Simulation summary

Q: What does GGA-PBE give for CoNi₃Cu₂Sn₆ in P3̄m1, #164?
A: The electronic DOS in a window of about ±0.4 eV centered on the Fermi energy is 0.574 states/eV per atom.

Task: estimate the GGA-PBEsol result for Pb2TeO5 in C2/m.
Answer: reciprocal of the direction-averaged inverse hole effective mass 1.388 m₀

Q: What does GGA-PBEsol give for rock salt barium monoselenide in Fm3̄m, #225 (at 0.5 GPa)?
A: The unit-cell edge length a is 6.524 Å, the ρ is 5.175 g/cm^3, the average nearest-neighbor distance is 3.262 Å, the distance from selenium to the closest atom in its first coordination shell is 3.262 Å, the maximum distance from Se to its first-shell neighbors is 3.262 Å and the change in cell volume is -1.191 %.
In experiments on BaSe (Fm-3m) at ambient pressure, a = 6.59 Å (powder, X-ray diffraction). In experiments on BaSe (cubic, Fm-3m) at ambient pressure, the density is 5.02 g/cm³ (298 K).

Q: What does GGA-PBE give for Al2PAs in P-4m2 (+4.5% shear strain between [001] and [110])?
A: The lowest q = 0 optical phonon frequency ν_opt (minus sign if imaginary) is 86.98 1/cm and the ε_∞ (isotropic average) is 8.879.

Q: What does r²SCAN give for a 2D sheet of HfSnS₂Se₂ (on the lattice of HfTiS2Se2) (remark: doubtful)?
A: The work function φ is 5.55 eV.

Task: estimate the vdW-DF-cx result for In2GaAlO6 in R3 (+2.25% shear strain between [1-100] and [0001]).
Answer: calculated smallest direct gap 1.895 eV

Task: estimate the GGA-PBE result for Co3Sn2S2 in R-3m (spins alternating (0001) planes).
Answer: electronic DOS in a window of about ±0.4 eV centered on the Fermi energy 0.531 states/eV per atom and maximum spin magnetic moment on a single atom 0.253 μ_B
In the lab, Co3Sn2S2 (rhombohedral shandite, R-3m) shows an ordered moment of 0.3 μB (for Co, earlier transport measurements as cited).

Task: estimate the GGA-PBEsol result for Nb₃Ga in Pm3̄m, #221 (on the lattice of Nb3Si) (remark: doubtful: the k-mesh, or the interpolation on it, may be too coarse).
Answer: electronic DOS in a window of about ±0.2 eV centered on the Fermi energy 1.074 states/eV per atom and mean Fermi speed 3.500 10⁵ m/s